Q: What does r2SCAN give for monoclinic AuNb(PO4)2 [C2/m]?
A: The field gradient Vzz (Nb) is 2.52 ×10²¹ V/m², the field gradient's asymmetry (Nb) is 0.28, the quadrupole coupling size (Nb) is 19.5 MHz, the highest NQR line (Nb) is 3.23 MHz, the field gradient Vzz (P) is -4.03 ×10²¹ V/m² and the field gradient's asymmetry (P) is 0.40.

Task: estimate the r2SCAN result for tetragonal Ag3Mg2F7 [I4/mmm].
Answer: mean Bader charge (Ag) 0.79 e, mean Bader charge (Mg) 1.79 e and mean Bader charge (F) -0.85 e

Q: What does r2SCAN give for hexagonal PaPtBe [P63/mmc]?
A: The reflectance (450 nm) is 50 %, the reflectance (550 nm) is 53 %, the reflectance (633 nm) is 57 % and the reflectance (650 nm) is 58 %.

Q: What does r2SCAN+rVV10 give for Rb5SiAs3 [Pnma]?
A: The energy above hull is 0.0 meV/atom, the cohesive energy is 2.59 eV/atom and the density is 3.71 g/cm³.

Q: What does r2SCAN+rVV10 give for the Mössbauer signal from 119Sn nuclei in monoclinic InTiSnCl6 [C2]?
A: The isomer shift against CaSnO3 or SnO2 (Sn) is 4.02 mm/s, the quadrupole splitting (Sn) is 0.72 mm/s, the field gradient Vzz (Sn) is -8.06 ×10²¹ V/m² and the field gradient's asymmetry (Sn) is 0.73.

Task: estimate the r2SCAN result for cubic TaNi4Rh [F-43m].
Answer: log moment slope with log volume 2.54 and hydrostatic bulk modulus 252 GPa

Q: What does HSE06 give for triclinic C11H13Cl2N3OPt [P-1]?
A: The calculated band gap is 3.40 eV.

Task: estimate the r2SCAN result for Ag2Cr2O7 [P-1].
Answer: hole mass (at 45° from b) 1.8 m_e, hole mass (at 33° from the normal to the ab plane) 4.2 m_e and hole mass (at 30° from the normal to the bc plane) 9.7 m_e

Task: estimate the r2SCAN result for Nb5Zn [Cmmm].
Answer: colour CIELAB (L*) 83, colour CIELAB (a*) 0.00, colour CIELAB (b*) 6 and colour CIELAB (C*) 6

Q: What does r2SCAN give for monoclinic ZnP2S6 [C2/c]?
A: The volume is 22.1 Å³ per atom.

Q: What does r2SCAN+rVV10 give for KGeICl2 [P21/m]?
A: The distance to the next valence band is 0.02 eV.

Q: What does r2SCAN+U give for rhombohedral Cs2Cu3ZrF12 [R-3m]?
A: The volume is 16.8 Å³ per atom.
In the lab, it shows a volume of 16.79 Å³/atom (292 K, diffraction).

Task: estimate the r2SCAN result for Sr3Pd4In7 [C2/m].
Answer: mean Bader basin volume (Sr) 19.2 Å³, mean Bader basin volume (Pd) 25.6 Å³ and mean Bader basin volume (In) 24.6 Å³

Q: What does r2SCAN give for tetragonal La5Zn2Ge [I4/mcm]?
A: The resistivity times mean free path along worst axis is 50.5 ×10⁻¹⁶ Ω m² and the spin polarisation of current is -8 %.

Q: What does r2SCAN give for rhombohedral copper chromium diselenide [R3m]?
A: The electron density of states mass is 7.6 m_e, the effective density of conduction states at 300 K is 5.3e+20 per cm³, the distance to the next conduction band of its spin is 0.55 eV, the hole mass is 0.87 m_e, the hole density of states mass is 1.2 m_e and the effective density of valence states at 300 K is 3.4e+19 per cm³.

Q: What does r2SCAN give for monoclinic IrAuSb4 [P21/c]?
A: The formation energy is -0.26 eV per atom.

Task: estimate the r2SCAN result for trigonal PdIrSbO6 [P-31c].
Answer: plasma frequency 1.34 eV, rms Fermi velocity 1.93 ×10⁵ m/s, resistivity times mean free path 56.7 ×10⁻¹⁶ Ω m², lowest plasma frequency 1.19 eV, highest plasma frequency 1.41 eV and resistivity times mean free path along best axis 51.9 ×10⁻¹⁶ Ω m²

Q: What does r2SCAN+rVV10 give for rhombohedral Y8Sn3BiTe4 [R-3m] (remark: metallic, and in good metals electrons carry most of the heat)?
A: The bulk over shear modulus is 1.61, the longitudinal sound speed is 4.19 km/s, the transverse sound speed is 2.44 km/s, the mean sound speed is 2.71 km/s, the Debye temperature is 260 K and the minimum lattice thermal conductivity is 0.52 W/(m K).

Q: What does r2SCAN give for LaY4P5 [Immm]?
A: The calculated band gap is 0.00 eV.

Task: estimate the r2SCAN shifted to the HSE06 gap result for triclinic calcium carbonate [P-1].
Answer: refractive index at 589 nm (at 31° from c) 1.52, refractive index at 589 nm (at 45° from b) 1.70 and refractive index at 589 nm (at 46° from b) 1.71

Q: What does r2SCAN give for orthorhombic RbBiCr2O8 [Pnna]?
A: The mean Bader basin volume (Rb) is 26.5 Å³, the mean Bader basin volume (Bi) is 16.8 Å³, the mean Bader basin volume (Cr) is 7.0 Å³ and the mean Bader basin volume (O) is 16.0 Å³.

Task: estimate the r2SCAN result for Lu4C7 [P21/c].
Answer: nearest neighbours (C–C) 1.32 Å and nearest neighbours (Lu–C) 2.36 Å

Task: estimate the r2SCAN+rVV10 result for triclinic NaIBr3 [P-1].
Answer: quadrupole coupling size (I) 2527 MHz and highest NQR line (I) 745 MHz

Task: estimate the r2SCAN+rVV10 result for orthorhombic Nd3AlS6 [Cmc21].
Answer: nearest neighbours (Al–S) 2.25 Å and nearest neighbours (Nd–S) 2.75 Å

Q: What does r2SCAN give for orthorhombic Mg6AgAu5 [Cmmm]?
A: The unscreened plasma energy of free electrons is 8.14 eV, the least unscreened plasma energy over polarisations is 8.00 eV, the lowest plasmon is 7.79 eV, the plasmonic quality −ε1/ε2 at 633 nm is 2.0, the sunlight absorbed by an opaque piece is 14 % and the daylight through a 10 nm film is 23 %.

Task: estimate the r2SCAN result for cubic Nb3Sb2Te5 [I-43m].
Answer: mean Bader basin volume (Nb) 15.5 Å³, mean Bader basin volume (Sb) 26.0 Å³ and mean Bader basin volume (Te) 28.7 Å³

Task: estimate the r2SCAN result for CaAuZn2Ga [Imm2].
Answer: electrons per atom (filled shells, Au 5d) 9.7, band centre from the Fermi level (filled shells, Au 5d) -5.03 eV, electrons per atom (filled shells, Zn 3d) 10, band centre from the Fermi level (filled shells, Zn 3d) -7.53 eV, electrons per atom (filled shells, Ga 4s) 1.6 and band centre from the Fermi level (filled shells, Ga 4s) -6.29 eV

Q: What does r2SCAN+rVV10 give for monoclinic BaAgBiSe3 [P21/m]?
A: The electron mass (along b) is 0.15 m_e, the electron mass (at 3° from a) is 0.45 m_e and the electron mass (at 3° from the normal to the ab plane) is 11 m_e.

Q: What does r2SCAN give for Cu2AgAl2 [P4/mbm]?
A: The formation energy is -0.09 eV per atom.

Q: What does r2SCAN give for Sr2Cu2PuS5 [C2/m]?
A: The site moments (Cu) is -0.08 μB and the site moments (Pu) is 4.19 μB.

Q: What does r2SCAN give for tetragonal YNbPt6 [P4/mmm]?
A: The interband ε2 (3 eV) is 28 and the interband ε2 (5 eV) is 9.4.

Task: estimate the r2SCAN+rVV10 result for monoclinic Na3Ce2AcS6 [C2/m].
Answer: nearest neighbours (Ce–S) 2.87 Å, nearest neighbours (Na–S) 2.90 Å and nearest neighbours (Ac–S) 2.96 Å